DFT results

## interstitial Mo in amorphous HfSiO₄, cell average, taking the minimum-energy configuration from each cell
HSE06 on r2SCAN geometries results
remark: not checked against measurements; a learned potential made the glass; charge or spin leaves the guest in some cells
(0/1+) charge transition level above the VBM: 4.47 eV

## amorphous SiBCN with 8% H
DD-PBE0 on r2SCAN+rVV10 cells results
remark: the glass is a bond-switching model
calculated Eg (tail states included): 4.23 eV

## amorphous SiO2 with 4.1 OH per nm², Cl atom (bonded to In; one of 2 alike) of intact adsorbed InCl3, coverage 0.69 per nm²
PBEsol ΔSCF on r2SCAN+rVV10 geometries results
remark: its lab check passed, but had no case like this; one small patch, and a learned potential made the glass; the surface is metastable, as it has a lower form
Cl 2p3/2 core-level binding energy (CLBE, from the surface's pre-adsorption vacuum level, aligned to one measured peak): 204.66 eV

## hydrogen interstitial in melt-quenched amorphous InGaZnO₄ (3 K/ps), 168-atom supercell, sample 8
DD-PBE0 results
remark: a learned potential made the glass; the activation energy is too high, to judge by measurements
long-range migration barrier from the lowest-energy site, charge state +1: 1.24 eV

## 9R Li (R-3m)
GGA-PBEsol results
unit cell dimension a: 3.0566 Å
c: 22.4787 Å
experiment: a = 3.101, c = 22.765 Å (9-layer polytype, polycrystal, 20 K, neutron powder diffraction by Berliner et al.)

## polar orthorhombic (space group No. 29) Hf₀.₅Zr₀.₅O₂ co-substituted with Gd (3.12% of cation sites) and Sc (3.12% of cation sites) plus compensating O-site vacancies (1.56% of O sites), at zero stress, single quasirandom Hf₁₅Zr₁₅GdScO₆₃ supercell without domain walls, tensor axes: 1 long axis, 3 along P (P = 0 in fluorite)
GGA-PBEsol results
remark: not checked against measurements
C11: 363 GPa
C22: 374 GPa
C33: 371 GPa
C23: 125 GPa
C13: 117 GPa
C12: 147 GPa

## adsorbate-free Y₂O₃(111) (bixbyite), reaction Y(hfac)* + Hhfac(g) → Y(hfac)2* + H* (on O) at a top Y atom (originally bonded to 5 O), 1.94 nm^2 surface supercell
HSE06-D3(BJ)//r2SCAN+rVV10 results
remark: not checked against measurements; a state may be metastable
reaction energy of the ligand's uptake: -2.28 eV

## Si₂₈B₆P₄O₇₅ glass (a borophosphosilicate with Si, B and P in the atomic proportions 14:3:2), reaction P=O + NH3 → P(NH2)-OH of one molecule with one P=O bond, at one 1.45 Å bond picked as typical, with the attacked P bonded to O at 1.45, O at 1.56, O at 1.57 and O at 1.58 Å, and the double bond's O to 1 P, in the product
r2SCAN+rVV10 results
remark: the glass is a bond-switching model
attacked-P Bader charge: 3.74 e
net Bader charge on the double-bond oxygen: -1.42 e
Bader charge of the nitrogen from the molecule: -1.47 e
Bader charge on the transferred H atom: 0.67 e

## SiCl₂CH₃* on Co(0001)
rev-vdW-DF2 results
d_min(Si–Co), adsorbate Si to surface Co: 2.19 Å
d_min(Cl–Co), adsorbate Cl to surface Co: 2.48 Å
intramolecular C–H bond length of the adsorbed species: 1.10 Å
intramolecular C–Si bond length of the adsorbed species: 1.87 Å
intramolecular Si–Cl bond length of the adsorbed species: 2.21 Å

## c-Si, Nᵢ–Ge_Si center, charge -1, C1 symmetry, local vibrational mode: the highest of 2, an asymmetric Si-N-Si stretch
r²SCAN results
ν_harm: 1225 cm⁻¹
harmonic vibrational frequency (64-site supercell, single k-point): 1200 cm⁻¹
harmonic vibrational frequency with the defect's ¹⁴N replaced by ¹⁵N: 1192 cm⁻¹

## the gas-phase reaction TeMe(OH) → TeMe + OH
PBE0-D3(BJ) results
r(Te-O), leaving ligand, reactant geometry: 1.968 Å
Σ(Wiberg-Mayer bond orders) to the leaving ligand: 0.82
relaxed force constant of the dissociating bond: 320 N/m
QTAIM charge of the leaving ligand in the reactant: -0.56 e
electronic dissociation energy to unrelaxed fragments: 288 kJ mol⁻¹

## CoSi (P213), free-standing 0.44 nm thick (100) film, 8 atomic layers, both faces Co/Si-terminated and cut 0.87 Å above the next Co/Si layer, 300 K, current along the less conductive in-plane <100> axis
RPBE on rescaled r2SCAN geometries results
remark: not checked against measurements; the relaxation wasn't fully converged; functionals differ widely on its moments; a lower magnetic state may have been missed
ballistic electrical conductance per unit width with a rigid -0.2 eV shift of the Fermi level: 3.23 G₀/nm
ballistic electrical conductance per unit width with a rigid -0.1 eV shift of the Fermi level: 2.34 G₀/nm
ballistic electrical conductance per unit width with a rigid +0.1 eV shift of the Fermi level: 2.16 G₀/nm
ballistic electrical conductance per unit width with a rigid +0.2 eV shift of the Fermi level: 4.06 G₀/nm

## gaseous SiFI, name: fluoroiodosilylene
ωB97M-V without VV10//ωB97X-D3(BJ) results
remark: not checked against measurements
average static electronic dipole polarizability: 9.88 Å3

## hydroxylated (0001) slab of wurtzite ZnO (bridging OH: 5.6 nm⁻²), surface Zn atom (bonded to 3 O, and to O of the adsorbate; 1.3 Å below the adsorbate-free surface's top heavy atom) beside intact adsorbed EtOH, at a coverage of 0.92/nm²
HSE06 ΔSCF on r2SCAN+rVV10 geometries results
remark: the slab has an unscreened polarization field; the slab's own field lowers the top's lines by roughly 0.2 eV against the substrate's; its calibration, in a metal, may not carry over; at best metastable, as a reacted form is lower; a bond of the surface opens
Zn 2p3/2 core-level binding energy (CLBE, from the surface's pre-adsorption vacuum level, aligned to one measured peak): 1024.58 eV

## elementary step CH₃C(CH₂)NH₂* → CH₃C(CH₂)NH* + H* at the Ni/Si-terminated (111) surface of NiSi
RPBE//rev-vdW-DF2 results
remark: not checked against measurements
ΔrE for separately adsorbed species: -0.34 eV

## otherwise H-covered Si(001)-2×1, reaction AsH2C(CH3)3(g) → AsHC(CH3)3* + H* (dissociative adsorption; AsHC(CH3)3 goes to the Si atom and H to the Ge atom) at the two atoms of one dimer (bare Si and bare Ge), 2.36 nm² cell
transition-state theory on r2SCAN+rVV10 results
remark: this method missed its lab check on barriers
base-10 logarithm of the rate constant (s⁻¹) at 400 °C, with the adsorbed state as the initial state: 9.1
base-10 logarithm of the rate constant (s⁻¹) at 600 °C, with the adsorbed state as the initial state: 10.0
base-10 logarithm of the rate constant (s⁻¹) at 800 °C, with the adsorbed state as the initial state: 10.5
base-10 logarithm of the rate constant (s⁻¹) at 1000 °C, with the adsorbed state as the initial state: 10.9